TiSiC2 in P3m1, trigonal, -2.4% biaxial strain in the (0001) plane | PBE | volume 11.5 Å³ per atom
SrCaTi2O6 in Cmcm, orthorhombic, -1.5% biaxial strain in the (010) plane | PBEsol | volume 11.3 Å³ per atom
MgPt3N3F3 in Pm, monoclinic | PET-MAD-S 1.6 (machine-learned potential) | volume 13.5 Å³ per atom
WSiC2 in Cm, monoclinic, -0.8% biaxial strain in the (001) plane | PET-OMat-S (machine-learned potential) | volume 11.6 Å³ per atom
potassium arsenide in P6_3/mmc, hexagonal | PET-OMat-S (machine-learned potential) | volume 38.7 Å³ per atom [experiment: volume 36.99 Å³/atom (diffraction)]
Mn3SnN in R-3m | PET-OMat-S (machine-learned potential) (remark: doubtful) | volume 12.3 Å³ per atom
K2SrH2Br2 in P4/mmm, at 2 GPa | r²SCAN+D3(BJ) | volume 27.9 Å³ per atom
Ti2RuFeO6 in R3, rhombohedral, at 3 GPa | PET-OMAD-S (machine-learned potential) | volume 9.5 Å³ per atom
TiNb4CN4 in C2/m, +1% uniaxial strain along [100] | r2SCAN | volume 10.7 Å³ per atom
ordered In0.5Al0.5N in Pmc2_1, orthorhombic | PBE | volume 13.1 Å³ per atom
pyrite-type platinum diantimonide in Pa-3, cubic | PBE | volume 23.4 Å³ per atom [experiment: volume 22.28 Å³/atom (diffraction)]
SnCdO2 in P4mm | rev-vdW-DF2 | volume 18.8 Å³ per atom
thortveitite-type Mg2As2O7 in C2/m, -3% biaxial strain in the (010) plane | PET-OMat-S (machine-learned potential) | volume 12.0 Å³ per atom [experiment: unstrained Mg2As2O7 (C2/m): volume 11.77 Å³/atom (diffraction)]
ScSi2NbO8 in I-4m2, tetragonal, -3.6% biaxial strain in the (110) plane | r2SCAN | volume 10.1 Å³ per atom
2H-SnS2 in P-3m1, +1% biaxial strain in the (0001) plane | PBE+D3(BJ) | volume 22.8 Å³ per atom
NiAs-type MoN in P63/mmc, +0.75% biaxial strain in the (0001) plane | PBEsol | volume 9.9 Å³ per atom [experiment: unstrained MoN (P63mc): volume 10.01 Å³/atom (diffraction)]
Ga5P3As2 in R3m, +2.4% biaxial strain in the (0001) plane | PBE | volume 22.8 Å³ per atom
ordered Sn0.5Si0.5O2 in Cmmm, orthorhombic | PET-MAD-S 1.6 (machine-learned potential) | volume 9.9 Å³ per atom
In2GaAlSe6 in P-6m2, hexagonal | PBEsol | volume 24.3 Å³ per atom
fcc copper | CHGNet 0.3.0 (machine-learned potential) | volume 11.8 Å³ per atom [experiment: volume 11.81 Å³/atom (diffraction)]
ordered RuGe0.5Si0.5 in P2_1, monoclinic, -0.75% uniaxial strain along [010] | r2SCAN | volume 13.6 Å³ per atom
barium orthosilicate in Pnma, orthorhombic, at 6 GPa | PBEsol | volume 14.6 Å³ per atom [experiment: Ba2SiO4 (Pnma) at ambient pressure: volume 15.84 Å³/atom (diffraction)]
L12 TaRh3 in Pm-3m, cubic | r2SCAN | volume 14.5 Å³ per atom [experiment: volume 14.38 Å³/atom (diffraction)]
NbMoS3Se in P3m1, trigonal | GFN1-xTB (tight binding) | volume 17.3 Å³ per atom
manganese metagermanate ilmenite | rigid-ion Morse (force field) | volume 10.5 Å³ per atom [experiment: MnGeO3 (Pbca): volume 12.20 Å³/atom (diffraction)]
ordered Ge0.5Si0.5O2 in Imm2, orthorhombic | TPSS | volume 19.4 Å³ per atom
ScCu2InO4 in C2/m, -3% biaxial strain in the (010) plane | LDA | volume 12.5 Å³ per atom
Ti4VCN4 in R3m, rhombohedral, +0.75% biaxial strain in the (0001) plane | LDA | volume 9.2 Å³ per atom
CuNi4FeS8 in F-43m, cubic, +2% uniaxial strain along [111] | PET-OMAD-S (machine-learned potential) | volume 14.5 Å³ per atom
MnFe2Pt2Pd7 in Pmm2, orthorhombic | PBE | volume 14.8 Å³ per atom
ordered VSe0.5S0.5 in Pmmn, orthorhombic, +1.6% biaxial strain in the (010) plane | PBEsol | volume 14.4 Å³ per atom
YGa2AlN4 in Pm, monoclinic, +0.8% uniaxial strain along [100] | PBEsol | volume 12.6 Å³ per atom